DFT results

Calculations on Mo2CoAl3 [R-3m] with r2SCAN meta-GGA yield a volume of 13.7 Å³ per atom. With MACE-MPA-0 (machine-learned potential), we obtain for tetragonal Au2Ti [I4/mmm, no. 139] (-1.5% biaxial strain in the (110) plane) a volume of 16.9 Å³ per atom. Experimentally, unstrained Au2Ti (I4/mmm) has a volume of 16.74 Å³/atom (diffraction).